Simulation summary

KSi2P3 (space group C2/c) | r2SCAN | cohesive energy 3.84 eV per atom
clausthalite (lead monoselenide) | vdW-DF-cx | TO phonon at Γ 56.5 cm⁻¹; vs experimental value: zone-centre TO phonon = 44 cm⁻¹ (300 K)
L12-ordered CoPt3 | OFR2 | volume 14.2 Å³ per atom; vs experimental value: volume = 14.06 Å³/atom (diffraction)
cadmoindite (cadmium thioindate), r2SCAN-optimized structure | r2SCAN with independent particles and HSE06's gap, where absorption reaches 1 per μm (remark: by direct transitions alone, 0.34 eV above the indirect gap) | computed optical gap 2.55 eV; vs experimental value: band gap = 2.3 eV (spinel)
CaI2 (space group P-3m1), on the r2SCAN+rVV10 structure | an optimally tuned hybrid with spin-orbit coupling | computed least direct gap 6.34 eV
β-iron disilicide | HSE06+D3 | magnetic moment 0.00 μB per atom
rock-salt LiBr (space group Fm-3m) | HSE06 | static dielectric constant 17.2; vs experimental value: static permittivity = 13.25
TlAgSe2 (space group P-31m, #162) | LDA (remark: it relaxed far from the starting structure) | lattice constant a 10.015 Å | lattice constant c 7.265 Å; vs experimental value: a = 9.7, c = 8.25 Å (298 K)